First-principles data

When orthorhombic In2TeS in Fmmm is calculated with PET-MAD-S 1.6 (machine-learned potential), the volume is 29.9 Å³ per atom.
When Sr2Hf2Pb2Bi in Cc (+4.5% shear strain between [001] and [010]) is calculated with PBE, the electronic DOS in a window of about ±0.4 eV centered on the Fermi energy is 0.729 states/eV per atom, the strain energy per atom is 2.353 meV per atom and the shear stress is 0.553 GPa.
We ran AM05 on W2MoN3 in P3m1 and found that its theoretical VBM–CBM gap is 0.00 eV.
We ran WC on orthorhombic Sn2GeSi5 in Cmm2 (remark: doubtful: the gap is so narrow that the bands may be crossed or inverted) and found that its theoretical VBM–CBM gap is 0.09 eV.
When Y2Sc2InN5 in I4/mmm is calculated with PBEsol, the volume is 12.8 Å³ per atom.
When Ru2Cu5Al5 in R3 (-1% biaxial strain in the (0001) plane) is calculated with PBE, the a-axis length is 4.638 angstrom, the unit cell dimension c is 25.95 angstrom, the mass density is 6.746 g/cm³, the average nearest-neighbor distance ⟨dNN⟩ is 2.539 angstrom, the shortest Ru nearest-neighbour distance is 2.507 angstrom and the maximum first-shell bond length around ruthenium is 2.800 angstrom.
When hexagonal TaNbCN in P-6m2 (+1% (0001) biaxial strain) is calculated with PET-MAD-S 1.6 (machine-learned potential), the strain energy per atom is 3.752 meV per atom and the mean in-plane stress (negative in compression) is 5.285 GPa.
When antifluorite dilithium selenide is calculated with MS2, the volume is 17.7 Å³ per atom. Measurements on it find a volume of 18.05 Å³/atom (diffraction).
When rhombohedral Mg3Zn2O5 in R-3m (-3% strain applied along the [1-100] axis) is calculated with r2SCAN, the theoretical VBM–CBM gap is 3.08 eV.
We ran PBEsol on monoclinic CaZnW2O8 in P2 and found that its mass density is 6.971 g/cm³, its average nearest-neighbor distance ⟨dNN⟩ is 1.893 angstrom, its a-axis length is 4.907 angstrom, its b-axis lattice constant is 5.837 angstrom, its unit cell dimension c is 5.000 angstrom and its angle between the a and c axes of the conventional cell is 91.03 °.
We ran SevenNet-0 (machine-learned potential) on hexagonal molybdenum mononitride (MoN) in P63/mmc (+2.4% strain applied along the [0001] axis) and found that its strain energy per atom is 11.93 meV per atom and its uniaxial stress (+ tensile, − compressive) is 15.86 GPa.
We ran vdW-DF-cx on rhombohedral ScZnAlO4 in R3m (remark: doubtful) and found that its hole effective mass mh* harmonically averaged over directions is 1.931 m0.